crystal; symmetry; system; experiment; method; remark; cell volume per atom [Å3/atom]
LaPtIn3; Fmm2; -; -; MACE-MPA-0 (machine-learned potential); -; 25
Ga4In2PtPdLa2; C222; -; -; MACE-MPA-0 (machine-learned potential); -; 21
MoTa2N3; R32; -; -; vdW-DF3-opt1; -; 11
ordered InAs0.25Sb0.75; R3m; -; -; PET-OMAD-S (machine-learned potential); -; 33
diantimony tritelluride; P21/m; -; Sb2Te3 (R-3m): volume 31.97 Å³/atom (302 K, diffraction); r2SCAN+rVV10; -; 34
RbCsGeBr4; I4mm; +2% biaxial strain in the (110) plane; -; r2SCAN+D3(BJ)-ATM; -; 38
Al3Co4La; R-3m; -; -; PET-OMat-S (machine-learned potential); -; 15
ordered Zr0.5Ti0.5PdSi2; P4mm; -; -; DFT-r2SCAN; -; 15
ZnAsTe; Pmn21; -; -; DFT-r2SCAN; -; 24
Co3Si; P63/mmc; -; -; MS-B86bl; -; 10
Hf2S; P63/mmc; +1.2% uniaxial strain along [11-20]; -; SevenNet-l3i5 (machine-learned potential); -; 20
TaNi6Sn; P4/mmm; -; -; DFT-PBEsol; -; 12
AuCaO2; C2/m; -; -; PET-OMAD-S (machine-learned potential); -; 14
ordered MgScMo0.5W0.5O4; C2/m; -; -; DFT-PBEsol; not the ground state; 11
In2ScYN4; R-3m; +1.6% uniaxial strain along [0001]; -; MACE-MPA-0 (machine-learned potential); -; 13
CsVOBr4; C2; -; -; DFT-PBEsol; -; 31
AlZn2Cu; Pmm2; -; -; optB88-vdW; -; 14
BeCd2S2Te; I-4m2; -; -; DFT (LDA); -; 23
MoMgN2; P63/mmc; at 3 GPa; MoMgN2 (P63/mmc) at ambient pressure: volume 9.68 Å³/atom (298 K, diffraction); AM05; -; 10
Zn4Mg2Se4STe; P1; -; -; DFT-r2SCAN; -; 24
Ge3Si5; P-43m; -; -; PET-OMAD-S (machine-learned potential); -; 21
Mo3S5Se; P3m1; -; -; optPBE-vdW; -; 19
K2Na2ZrS3Se; Cm; -; -; DFT-PBEsol; doubtful: the cells may differ in a second way, such as a distortion that only some of them made, so their differences needn't come from the stated change; 35
ordered PbGe0.75Sn0.25; P3m1; -; -; DFT-r2SCAN; -; 34